Formula	Space group	Case	Method	Remark	Result	experiment
ordered In₀.₅Al₀.₅GaO₃	Cm	uniaxial strain ε = +3.6% along [100]	r2SCAN0	-	calculated smallest direct gap 5.008 eV	-
Ga2AlNAs2	Imm2	-	MACE-MPA-0+D3(BJ) (machine-learned potential)	doubtful: it relaxed to a cell whose proportions differ from the given one's by over 8%	energy of formation -0.4 eV per atom	-
TiCu intermetallic	P-6m2	-	DFT-PBE	-	density of states within about 0.2 eV of the Fermi level 1.069 states/eV per atom; mean Fermi velocity 2.931 10⁵ m/s	-
NbMo₂Si₆ (niobium molybdenum silicide)	C222	-	MACE-MPA-0 (machine-learned potential)	-	lowest optical phonon at the zone centre (negative if imaginary) 163.1 cm⁻¹	-
ordered Mg₀.₇₅Zn₀.₂₅O	Pm-3m	uniaxial strain ε = -1.5% along [111]	PET-OMat-S (machine-learned potential)	-	energy relative to the unstrained cell 2.023 meV/atom; uniaxial stress, positive in tension -4.419 GPa	-
ordered Hf₀.₅Ti₀.₅O₂	C2/m	(001) in-plane biaxial strain of +1.6%	rev-vdW-DF2	-	mean electron mass 0.87 electron masses	-
Ba₂SnZrO₆ (barium tin zirconium oxide)	P4/mmm	-	DFT-PBE	doubtful	hole mass (harmonic mean over directions) 1.260 m_e	-
yttrium tantalate (YTaO₄)	Cmmm	-	DFT-HSE06	-	calculated band gap 4.3 eV	YTaO4 (P2/c): band gap 5.1 eV (powder, absorption edge and luminescence excitation)
Pd2SeTe	-	sheet	DFT (LDA)	-	calculated band gap 0.0 eV	-
AuCu3-type YSn3	Pm-3m	-2.4% uniaxial strain along [111]	DFT (LDA)	-	mean Fermi velocity 6.928 10⁵ m/s	-
NbPI	P-6m2	-	LDA (VWN)	-	density of states within about 0.2 eV of the Fermi level 0.899 states/eV per atom	-
ordered Sc₀.₅Ga₀.₂₅Al₀.₂₅N	C2/m	-	PET-OMat-S (machine-learned potential)	without LO-TO splitting	top optical phonon 641 cm⁻¹	-
ordered VCl₁.₅Br₁.₅	-	2D sheet	DFT-PBE	-	lowest optical phonon at the zone centre (negative if imaginary) 68.07 cm⁻¹	-
cubic CsMnF3	Pm-3m	on the lattice of CsCdF3	PBE+U	-	calculated band gap 3.3 eV	-
LiPtIn₂ intermetallic	Fm-3m	-	PET-OMat-S (machine-learned potential)	-	longitudinal speed of sound in a polycrystal 3.537 km/s; transverse speed of sound in a polycrystal 1.737 km/s; elastic Debye temperature 221.4 K	-
ScGaAlN₃ (scandium gallium aluminum nitride)	P3m1	-	GW (G0W0 from LDA)	-	calculated band gap 3.7 eV	-
Co₃Ti₃GeSi₂	P-62m	(0001) in-plane biaxial strain of -0.8%	DFT-PBE	-	lattice constant a 6.002 Å; lattice constant c 3.804 Å; density 6.286 g/cm³; mean distance to the nearest neighbour 2.412 Å; shortest distance from Ge to its first shell of neighbours 2.413 Å; longest distance from Ge to its first shell of neighbours 2.662 Å	-
ordered W₀.₂₅Mo₀.₇₅Se₀.₅Te₁.₅	Imm2	[001]–[100] shear strain: +1.5%	DFT-PBE	doubtful	hole mass (harmonic mean over directions) 0.739 m_e	-
tetragonal tungsten(VI) oxide	P4/ncc	-	revTPSS	doubtful	mean electron mass 0.25 electron masses	WO3 (P21/c): electron mass 0.9 m_e (298 K, approximate value)
K₂NaGaAs₂ (potassium sodium gallium arsenide)	Ibam	-3% (001) biaxial strain, out-of-plane dimension fixed	DFT-PBEsol	doubtful	hole mass (harmonic mean over directions) 0.392 m_e	-
HfBaGe₂Cl	Cc	-	DFT-PBE	-	volume 28 Å³ per atom	-
CoZn intermetallic	P-6m2	-	DFT-PBEsol	-	density of states within about 0.2 eV of the Fermi level 1.141 states/eV per atom; mean Fermi velocity 2.574 10⁵ m/s; spin polarisation near the Fermi level -60.82 %; largest spin moment on one atom 1.298 μB	-
Eu2AlTaO6	Fm-3m	-	PBE+U	-	volume 12 Å³ per atom	-
ordered Sc₀.₅In₀.₅N	R-3m	-	DFT-PBEsol	-	calculated smallest direct gap 2.519 eV	-